ordered GaAs$_{0.8}$Sb$_{0.2}$(11$\bar{2}$0) surface (space group R3m, no. 160) (4.1 Å thin film) was studied in SevenNet-0 (machine-learned potential), where its surface energy σ equals 0.4 J/m2.

A nanosheet of Ga$_3$In$_3$S$_3$TeSe$_2$ was studied in GGA-PBEsol, where its mean NN distance equals 2.507 Å, its distance between the outermost atomic planes equals 5.141 Å, its a equals 6.656 Å, its Se–neighbour distance averaged over the 3 closest atoms equals 2.468 Å and its Te–neighbour distance averaged over the 3 closest atoms equals 2.653 Å.

Within GGA-PBE, the (100) surface of HfTi3 (space group Imm2) (9.0 Å film) is found to have a density of states within about 0.2 eV of the Fermi energy of 1.074 states/eV per atom.

ordered HgSe$_{0.25}$Te$_{0.75}$ (space group Cm, no. 8) was studied in PET-OMat-S+D3(BJ) (machine-learned potential), where its bulk modulus equals 39 GPa.

Al$_5$Ni (space group C2/m, no. 12) was studied in PET-OMat-S (machine-learned potential), where its formation energy equals -0.1 eV per atom.

Within GGA-PBEsol, NbLiS$_3$(11$\bar{2}$0) surface (space group R$\bar{3}$, no. 148) (6.1 Å thin film) is found to have an E$_{vac}$ − E$_{CBM}$ of 5.5 eV.

Within WC, ordered Sc$_{0.75}$In$_{0.25}$N(11$\bar{2}$0) surface (space group R$\bar{3}$m, no. 166) (6.4 Å thin film) is found to have a theoretical lowest direct bandgap of 1.090 eV.

The neutral indium vacancy (V$_{\mathrm{In}}$) (next to 2 As and 2 P) in Ga$_3$In$_3$PAs$_5$ (space group Pmm2, no. 25) (vs. pure elements, 24 atoms/cell) was studied in r²SCAN (remark: doubtful), where its formation enthalpy equals 3.8 eV.

Within rSCAN, α-cesium tin iodide (space group Pm$\bar{3}$m, no. 221) is found to have a formation energy of -1.2 eV per atom.

costibite (cobalt antimony sulfide) was studied in r²SCAN (remark: doubtful: it includes the strain energy of another functional's geometry), where its formation energy equals -0.4 eV per atom.

Within DFT-LDA, the (010) surface of Cu2SnS3 (space group Cc) (11.3 Å film) (remark: doubtful: the gap is so narrow that the bands may be crossed or inverted) is found to have a theoretical lowest direct bandgap of 0.050 eV.

Within PET-MAD-S 1.6 (machine-learned potential), a substitutional selenium impurity at the phosphorus site (Se$_{\mathrm{P}}$) in gallium phosphide (on 1 of 16 sublattice sites) is found to have a substitution energy of 0.0 eV.

Within GGA-PBEsol, WTaN$_2$(11$\bar{2}$0) surface (space group P3m1, no. 156) (6.0 Å thin film) is found to have a density of states within about 0.2 eV of the Fermi energy of 0.358 states/eV per atom.

In experiments on bulk Ta2O5 (Amm2), the band gap is 4.0 eV (powder, diffuse reflectance). tantalum pentoxide(010) surface (space group Cmmm, no. 65) (19.7 Å thin film) was studied in LAK, where its theoretical lowest direct bandgap equals 2.481 eV.

Within r²SCAN, ordered MgSn$_{0.5}$Si$_{0.5}$N$_2$ (space group P2$_1$, no. 4) is found to have an ω$_{max}$(Γ) of the simulation cell of 871.8 cm⁻¹.

ordered Ta$_{0.5}$Nb$_{0.5}$Se$_4$(100) surface (space group P422, no. 89) (5.9 Å thin film) was studied in GGA-PBE, where its work function equals 4.4 eV.

Within PBE0@PBE, GeSi$_5$(010) surface (space group Imm2, no. 44) (11.6 Å thick hydrogen-passivated film) is found to have an IP of 5.2 eV.

Within DFT-LDA, a substitutional mercury impurity at the indium site (Hg$_{\mathrm{In}}$) in SnInAg$_6$ (space group Pmm2, no. 25) (on 1 of 4 sublattice sites) is found to have a density of states within about 0.4 eV of the Fermi energy of 0.311 states/eV per atom.

A nanosheet of bismuth sulfide (space group R$\bar{3}$m, no. 166) (1 monolayer) was studied in r2SCAN+rVV10, where its E$_{vac}$ − E$_{CBM}$ equals 5.2 eV.

Within PET-OMAD-S (machine-learned potential), AlGa$_2$PAs$_2$ (space group P3m1, no. 156) is found to have a wavenumber of the lowest-lying optical phonon at the Brillouin zone centre (negative if imaginary) of 53.05 cm⁻¹.

Within GGA-PBE, a substitutional strontium impurity at the barium site (Sr$_{\mathrm{Ba}}$) in W$_2$Ba$_3$O$_9$ (space group R$\bar{3}$c, no. 167) (on 1 of 6 sublattice sites) (remark: doubtful: it includes the strain energy of another functional's geometry) is found to have a substitution energy of 0.3 eV.

Neutral antisite aluminum on the platinum sublattice (Al$_{\mathrm{Pt}}$) in Al$_2$PtLi (space group Fm$\bar{3}$m, no. 225) (vs. pure elements, 32 atoms/cell) was studied in revTPSS (remark: doubtful: it includes the strain energy of another functional's geometry), where its formation enthalpy equals 3.3 eV.

As measured, SnO2 (P42/mnm) has an ionisation energy of 8.6 eV. Within r²SCAN, the (001) surface of rutile SnO2 (space group P42/mnm) (8.0 Å film) is found to have an IP of 6.7 eV.

ordered GaAs$_{0.25}$P$_{0.75}$ (space group P$\bar{4}$3m, no. 215) was studied in GFN1-xTB (tight binding), where its ω$_{max}$(Γ) of the simulation cell equals 307.6 cm⁻¹ and its mixing enthalpy with respect to F$\bar{4}$3m GaAs and F$\bar{4}$3m GaP equals -15.86 meV/atom.

Ni$_2$HfSb (space group P6$_3$/mmc, no. 194) was studied in DFT-LDA, where its density of states within about 0.4 eV of the Fermi energy equals 0.600 states/eV per atom.

Within MS2, a nanosheet of ordered GaTe$_{0.5}$S$_{0.5}$ (remark: doubtful) is found to have an E$_{vac}$ − E$_{CBM}$ of 4.0 eV.

Within GGA-PBEsol, MnNb(010) surface (space group Cmmm, no. 65) (13.4 Å thin film) is found to have a mean NN distance of 2.543 Å, a slab thickness between the outermost nuclei of 11.35 Å and a minimum nearest-neighbour distance of 2.499 Å.

NiAs-type chromium antimonide(11$\bar{2}$0) surface (4.0 Å thin film) was studied in PET-OMat-S (machine-learned potential), where its surface energy σ equals 0.7 J/m2.

Within HSE, ScYN$_2$(100) surface (space group P4/nmm, no. 129) (10.1 Å thin film) is found to have a theoretical electronic band gap of 1.5 eV.

Within GGA-PBE, a sheet of α-TiCl3 (space group R-3) (2 layers) is found to have a net magnetization of 0.2 μB/atom.

Within MS2, the neutral manganese vacancy (V$_{\mathrm{Mn}}$) in MnNaSb (space group P4/nmm, no. 129) (simulation box of 24 atoms) is found to have a total spin moment m$_s$ of the cell of 3 μB and a highest spin moment of any atom of 3.862 μB.

Ga$_3$Pt$_2$(0001) surface (space group P$\bar{3}$m1, no. 164) (15.8 Å thin film) was studied in GGA-PBEsol, where its surface energy σ equals 1.3 J/m2.